Simulation summary

Compound; Space group; System; Method; Volume [Å³/atom]; experimental value
trigonal GeBiSb3Te7; P3m1, trigonal; -2.4% uniaxial strain along [1-100]; rev-vdW-DF2; 31.7; -
rhombohedral BiNbLi2O6; R3, rhombohedral; -1.5% biaxial strain in the (0001) plane; DFT (PBEsol); 11.5; -
orthorhombic iron tetraboride; Pnnm, orthorhombic; +3% biaxial strain in the (010) plane; DFT (PBEsol); 7.4; unstrained FeB4 (Pnnm): volume 7.28 Å³/atom (diffraction)
GaP; R-3m; +3.6% biaxial strain in the (0001) plane; DFT (PBE); 22.7; unstrained GaP (F-43m): volume 20.24 Å³/atom (diffraction)
monoclinic HfSi7C8; Pm, monoclinic; -; GFN1-xTB (tight binding); 11.9; -
Hf2TiSe6; P-3m1; -; optB88-vdW; 24.6; -
tetragonal RuZrSr2O6; I4/m, tetragonal; -; DFT (PBEsol); 12.8; -
cubic CoMo2; Fm-3m, cubic; -; rev-vdW-DF2; 15.5; -
orthorhombic Sr2OF2; Cmmm, orthorhombic; -; DFT (PBEsol); 16.7; -
GaAl; P-3m1; +2.4% biaxial strain in the (0001) plane; DFT (PBE); 18.2; -
monoclinic V4Sr3O9; C2, monoclinic; -; PBE+U; 12.9; -
Sr2RuSnO6; C2/m; -; SevenNet-l3i5 (machine-learned potential); 13.3; -